Computed values

Nb2C (P-3m1) was studied in DFT-PBE, where its atomic volume equals 14.2 Å3/atom.
selenium disulfide (SeS$_{2}$) (C2, monoclinic) ((010)-plane biaxial strain: -2%) was studied in PET-MAD-S 1.6+D3(BJ) (machine-learned potential) (remark: doubtful: it relaxed to a cell whose proportions differ from the given one's by over 8%), where its atomic volume equals 25.8 Å3/atom.
Within DFT-PBE, B5NP2As2 (R3m) is found to have an atomic volume of 11.5 Å3/atom.
Within PET-MAD-S 1.6 (machine-learned potential), α-quartz silica ((0001)-plane biaxial strain: -2.4%) is found to have an atomic volume of 12.1 Å3/atom. Experiment gives unstrained SiO2 (P3221) a volume of 12.55 Å³/atom (diffraction).
Within vdW-DF2, lithium indium oxide (LiInO$_{2}$) (P4/mmm, tetragonal) (at p = 5 GPa) is found to have an atomic volume of 11.1 Å3/atom.
Within PET-OMat-S (machine-learned potential), bismuth antimonide (BiSb) (F-43m, cubic) is found to have an atomic volume of 45.6 Å3/atom.
Within DFT-PBEsol, HfSn$_{3}$O$_{8}$ (Cm, monoclinic) is found to have an atomic volume of 14.2 Å3/atom.
Within DFT-PBE, Sr$_{2}$Hg$_{2}$CTe (P-6, hexagonal) (at p = 1.5 GPa) is found to have an atomic volume of 26.3 Å3/atom.
La$_{5}$ScO$_{9}$ (P3m1, trigonal) was studied in DFT-PBEsol, where its atomic volume equals 15.1 Å3/atom.
TaRuIrCo (Pmmm, orthorhombic) (ε_[010] = +3.6%, uniaxial) was studied in DFT-PBE, where its atomic volume equals 14.2 Å3/atom.
B2 TiCo (Pm-3m, cubic) (ε_[111] = -2.25%, uniaxial) was studied in PET-OMat-S (machine-learned potential), where its atomic volume equals 13.1 Å3/atom.
Within DFT-PBEsol, ordered ZnS$_{0.5}$Se$_{0.5}$ (P3m1, trigonal) ((0001)-plane biaxial strain: +2%) is found to have an atomic volume of 21.4 Å3/atom.
ordered Hf$_{0.5}$Zr$_{0.5}$S$_{2}$ (Pmmn, orthorhombic) was studied in DFT-PBE, where its atomic volume equals 20.7 Å3/atom.
Mg$_{3}$Lu (Pm-3m, cubic) was studied in CHGNet 0.3.0 (machine-learned potential), where its atomic volume equals 24.6 Å3/atom.
Within DFT-PBEsol, RuNbO$_{4}$ (Cmmm, orthorhombic) ((001)-plane biaxial strain: +1%) is found to have an atomic volume of 11.1 Å3/atom.
Within DFT-PBE, MgNi$_{6}$Ge$_{6}$ (P6/mmm, hexagonal) is found to have an atomic volume of 13.6 Å3/atom.
Within MEAM (force field), MnFe5 (P-3m1) is found to have an atomic volume of 11.8 Å3/atom.
Within DFT-PBEsol, ThFe$_{4}$Al$_{8}$ (I4/mmm, tetragonal) (ε_[110] = +0.75%, uniaxial) is found to have an atomic volume of 14.6 Å3/atom.
PtNiGeSi (P2$_{1}$/m, monoclinic) ((100)-plane biaxial strain: -2.25%) was studied in PET-OMAD-S (machine-learned potential), where its atomic volume equals 13.8 Å3/atom.
Within DFT (r2SCAN), Sc$_{4}$AsN$_{3}$ (Cm, monoclinic) is found to have an atomic volume of 17.1 Å3/atom.
Within DFT (r2SCAN), PbTiO2S (P4/mmm) is found to have an atomic volume of 15.3 Å3/atom.
TiMo4Cr3N8 (P3m1) was studied in MACE-MPA-0 (machine-learned potential), where its atomic volume equals 9.4 Å3/atom.
Within DFT-PBE, TiHfCN (R3m, rhombohedral) (ε_[0001] = -1.5%, uniaxial) is found to have an atomic volume of 10.9 Å3/atom.
tin antimonide (SnSb) (Pmna, orthorhombic) ((001)-plane biaxial strain: -1%) was studied in SevenNet-l3i5 (machine-learned potential), where its atomic volume equals 28.6 Å3/atom. Measurements on unstrained SnSb (Fm-3m) find a volume of 28.79 Å³/atom (diffraction).
cubic K$_{2}$Sn$_{2}$O$_{3}$ ((111)-plane biaxial strain: +1.6%) was studied in WC, where its atomic volume equals 20.8 Å3/atom. Experiment gives unstrained K2Sn2O3 (R-3m) a volume of 21.28 Å³/atom (diffraction).
MoSeS (P-6m2) (+0.75% biaxial strain in the (0001) plane) was studied in GFN1-xTB (tight binding) (remark: doubtful: it relaxed to a cell whose proportions differ from the given one's by over 8%), where its atomic volume equals 19.3 Å3/atom.
GePtS2Se2 (P3m1) (+1.5% biaxial strain in the (0001) plane) was studied in PBE+D3(BJ), where its atomic volume equals 20.3 Å3/atom.
lutetium tantalate (LuTaO$_{4}$) (P-4m2, tetragonal) (at p = 2.5 GPa) was studied in DFT-PBEsol, where its atomic volume equals 10.7 Å3/atom. As measured, LuTaO4 (P2/c) at ambient pressure has a volume of 11.92 Å³/atom (diffraction).
indium nitride (InN) (P-6m2, hexagonal) was studied in PET-OMAD-S (machine-learned potential), where its atomic volume equals 13.1 Å3/atom. In experiments on InN (P63mc), the volume is 15.39 Å³/atom (diffraction).
Within DFT-PBEsol, rocksalt silicon carbide is found to have an atomic volume of 8.3 Å3/atom. In experiments on SiC (R3m), the volume is 10.33 Å³/atom (diffraction).
Zn$_{2}$InAl$_{3}$O$_{8}$ (R-3m, rhombohedral) was studied in DFT (r2SCAN), where its atomic volume equals 10.2 Å3/atom.
cubic ZrO2 (Fm-3m) (at 16 GPa) was studied in DFT (r2SCAN), where its atomic volume equals 10.4 Å3/atom. Experimentally, ZrO2 (Fm-3m) at ambient pressure has a volume of 11.34 Å³/atom (diffraction).